DFT results

Task: estimate the PET-OMAD-S+D3(BJ) (machine-learned potential) result for BiSbSeTe2 (space group C2/m).
Answer: volume 28.9 Å³/atom

Q: What does LDA give for PbSnO₂ (space group P4mm)?
A: The theoretical smallest direct gap is 1.663 eV.

Q: What does GGA-PBEsol give for a MgZn₂Te₃(112̄0) slab (space group P3m1) (d_slab = 4.4 Å)?
A: The mean distance to the nearest neighbour is 2.589 Å, the distance between the film's outermost nuclei is 2.919 Å and the shortest distance between two atoms is 2.555 Å.

Q: What does PET-MAD-S 1.6 (machine-learned potential) give for Nb₂VC₃ (space group Immm)?
A: The volume is 10.6 Å³/atom.

Q: What does SevenNet-0 (machine-learned potential) give for As substituting for Te (next to 1 Mo and 2 W) in W3MoSe4Te4 (space group Pmm2) (1 in 8) (remark: doubtful: it includes the strain energy of another functional's geometry)?
A: The substitution energy is 0.39 eV.

Task: estimate the MACE-MPA-0 (machine-learned potential) result for an arsenic dopant on a silicon site (As_Si) (site 2 of 2) in NiSi₃P₄ (space group Fmm2) (doped at 1 in 12, biaxially strained by +0.75% in the (110) plane).
Answer: substitution energy 1.12 eV

Q: What does optB88-vdW give for an IrPt₃(110) slab (space group P4/mmm) (d_slab = 7.9 Å)?
A: The work function is 5.89 eV.

Q: What does r2SCAN+rVV10 give for TiNb₂Al₉ (space group C2/m) (remark: doubtful: it includes the strain energy of another functional's geometry)?
A: The energy of formation is -0.47 eV/atom.

Q: What does PET-MAD-S 1.6 (machine-learned potential) give for a neutral vacant titanium site (Va_Ti) (next to 6 S) in TiSSe (space group P3̄m1) (24 atoms per supercell, pure elements as reference) (remark: doubtful: it includes the strain energy of another functional's geometry)?
A: The defect formation energy is 8.19 eV.

Task: estimate the optB88-vdW result for a MoGeSi(100) slab (space group I4mm) (d_slab = 4.9 Å).
Answer: density of states within about 0.2 eV of the Fermi level 0.554 states/eV per atom

Task: estimate the PET-OMat-S (machine-learned potential) result for HfZrN2 (space group P2/m).
Answer: elastic Debye temperature 519.1 K

Q: What does LAK give for a zincblende GaP(110) slab (d_slab = 5.8 Å)?
A: The ionization energy is 5.77 eV.
When the (110) surface of GaP (F-43m) is measured, the ionisation energy is 5.95 eV ((110) face).

Q: What does GGA-PBEsol give for wakefieldite (YVO₄)?
A: The theoretical band gap is 2.88 eV.
In the lab, it shows a band gap of 3.8 eV (zircon, single crystal, optical absorption and reflectance).

Task: estimate the AM05 result for TaNbP₂O₁₀ (space group P4mm) (remark: doubtful: it includes the strain energy of another functional's geometry).
Answer: energy of formation -2.50 eV/atom

Q: What does HSEsol give for MgCdS2 (space group R3m)?
A: The theoretical smallest direct gap is 2.829 eV.

Q: What does PET-OMat-S (machine-learned potential) give for a Ti₃MoN₂(100) slab (space group Imm2) (d_slab = 6.2 Å)?
A: The surface energy is 1.79 J/m2.

Task: estimate the GGA-PBE result for a Zr₄C₃N(112̄0) slab (space group R3̄m) (d_slab = 5.0 Å).
Answer: surface energy 3.23 J/m2

Task: estimate the PET-OMAD-S (machine-learned potential) result for RuCuAl₂ (space group P4/mmm) (remark: without LO-TO splitting).
Answer: top optical phonon 407 cm-1

Task: estimate the r2SCAN+D3(BJ) result for 3R-GaSe.
Answer: lattice constant a 3.754 Å, lattice constant c 24.08 Å, density 5.041 g/cm³, mean distance to the nearest neighbour 2.443 Å and mean spacing of the layers 8.028 Å
Experiment gives it a = 3.75, c = 23.91 Å (rhombohedral, 12 atoms per hexagonal cell, Se-rich, 52 to 53.5 at.% Se). Experiment gives GaSe (hexagonal) a density of 5.03 g/cm³ (300 K).

Task: estimate the PBE+D3(BJ) result for gray As.
Answer: lattice constant a 3.787 Å and lattice constant c 10.10 Å
Experimentally, it has a = 3.768, c = 10.574 Å (arsenic type).

Task: estimate the GLLB-SC result for a β-Ge₃N₄(0001) slab (space group P6₃/m) (d_slab = 7.7 Å).
Answer: theoretical smallest direct gap 2.199 eV

Q: What does r2SCAN+rVV10+SOC give for a two-dimensional crystal of SnPtS₂Se₂ (space group C2/m) (layer count 2)?
A: The electron affinity is 4.92 eV.

Q: What does r2SCAN+D3(BJ) give for a two-dimensional crystal of Hf₃ZrSe₈ (space group C2/m) (layer count 2)?
A: The mean distance to the nearest neighbour is 2.666 Å, the height between the outermost atoms is 9.331 Å and the mean spacing of the layers is 6.215 Å.

Q: What does GGA-PBE give for Ni2AgSn (space group R-3m) (under +1.6% of biaxial strain in the (111) plane)?
A: The lattice constant a is 4.449 Å and the lattice constant c is 10.61 Å.

Task: estimate the optB86b-vdW result for a two-dimensional crystal of Bi₂Sb₂SeTe₅ (space group Cm) (number of layers: 1) (remark: doubtful: it includes the strain energy of another functional's geometry).
Answer: energy of formation -0.13 eV/atom

Task: estimate the HSE06@PBE result for a two-dimensional crystal of Sn₃SSe₅ (space group Cm) (number of layers: 1) (remark: doubtful).
Answer: ionization energy 6.45 eV

Task: estimate the GGA-PBE result for a bcc W(111) slab (d_slab = 6.4 Å).
Answer: mean distance to the nearest neighbour 2.643 Å, distance between the film's outermost nuclei 5.101 Å and shortest distance between two atoms 2.550 Å

Task: estimate the GGA-PBE result for a MgHgSeTe(112̄0) slab (space group R3m) (d_slab = 4.4 Å) (remark: doubtful: it includes the strain energy of another functional's geometry).
Answer: surface energy 0.22 J/m2

Q: What does HSE give for YAlScGaN4 (space group Cm)?
A: The theoretical band gap is 2.39 eV.

Task: estimate the PBE+D3(BJ) result for a sheet of MgZnCl4 (space group C2/m) (2 layers).
Answer: mean distance to the nearest neighbour 2.480 Å, height between the outermost atoms 8.666 Å and mean spacing of the layers 5.891 Å

Q: What does GGA-PBEsol give for iron on a lattice site (Fe_Mo) in body-centered cubic Mo (12.5% Fe doping)?
A: The density of states within about 0.4 eV of the Fermi level is 0.770 states/eV per atom, the spin polarisation near the Fermi level is 8.66 %, the net spin moment of the cell is 2.15 μB and the largest spin moment on one atom is 2.303 μB.

Q: What does PET-OMAD-S (machine-learned potential) give for the (010) surface of Si3Ge (space group Cc) (10.0 Å film, hydrogen-capped)?
A: The surface energy relative to the bulk and H2 molecules is 0.163 J/m².